Calculated properties

| formula | symmetry | case | theory | remark | result | observed |
|---|---|---|---|---|---|---|
| BiSbS3 | Cm | atomically thin sheet, 1 monolayer | HSE06@PBE | - | theoretical band gap 1.8 eV | - |
| delta-AuSn | P63/mmc | - | PBEsol | - | average volume per atom 23 Å³ per atom | volume 22.35 Å³/atom (diffraction) |
| ordered Sn0.2Si0.8C | I-4 | boron incorporated on the carbon sublattice (next to 4 Si), substituted fraction x = 1/20 | PBEsol | doubtful | total magnetic moment per cell 0.172 μB; maximum spin magnetic moment on a single atom 0.025 μB | - |
| In2AlGaAs3Sb | Pmm2 | - | HSE06+D3(BJ) | doubtful: it includes the strain energy of another functional's geometry | alloy formation enthalpy from the Pmm2 parent compounds In2Ga2As3Sb and In2Al2As3Sb -8.564 meV atom⁻¹ | - |
| CuAg2Ir7Co2 | Pm | - | PBEsol | - | average distance from Co to its 12 nearest neighbors 2.623 angstrom; average distance from Ir to its 12 nearest neighbors 2.686 angstrom | - |
| NiPtGe2(010) surface | Pmc21 | 6.1 Å thick film | PBEsol | - | surface energy γ 2.0 J m-2 | - |
| Li2KPS4(100) surface | I-42m | 16.3 Å thick film | PBEsol | doubtful: it includes the strain energy of another functional's geometry | surface energy γ 0.3 J m-2 | - |
| Zr2TiN3 | P-3m1 | neutral vacant zirconium site, vs. pure elements, 24 atoms/cell | PBE | - | ΔE_f 3.0 eV | - |